NiPtCu [P3m1] was studied in revPBE, where its magnetization M equals 0.20 μB per atom.
wurtzite indium arsenide [P63mc] ((11-20) plane strained biaxially by +1%) was studied in PBEsol, where its lowest Γ-point phonon frequency excluding acoustic modes (imaginary reported as negative) equals 38.48 cm-1.
Within PBEsol, RhCoPt2 [C2/m] (uniaxially strained by +2% along [001]) is found to have a d_max from Pt to its first coordination shell of 2.755 Å and a mean ε_trans of -0.568 %.
B3As2Sb [Imm2] (Cm order) was studied in PET-MAD-S 1.6 (machine-learned potential), where its E − E(Imm2 ordering) equals -0.001 meV per atom.
Within PBEsol, Fe2Pt3Ni3 [P4mm] (-2% biaxial strain in the (001) plane) is found to have a cell parameter a of 3.673 Å, a c-axis length of 7.348 Å, a density ρ of 14.63 g/cm³, a mean NN distance of 2.518 Å, a distance from platinum to the closest atom in its first coordination shell of 2.555 Å and a d_max from Pt to its first coordination shell of 2.758 Å.
Measurements on SiO2 (P3121) find a volume of 12.58 Å³/atom (diffraction). Within non-SCC DFTB (tight binding), alpha-quartz silica is found to have an atomic volume of 12.3 Å³ per atom.
BaHfSbBi [R3m] was studied in PET-MAD-S 1.6 (machine-learned potential), where its formation enthalpy equals -0.83 eV/atom.
Within vdW-DF-C09, YH2F [P4/mmm] is found to have an arithmetic mean of the Voigt and Reuss shear moduli of 19.75 GPa, a Hill Young's modulus E_H of 52.16 GPa, an elastic tensor component C11 of 103.0 GPa, an elastic tensor component C12 of 4.02 GPa and an elastic tensor component C13 of 6.58 GPa.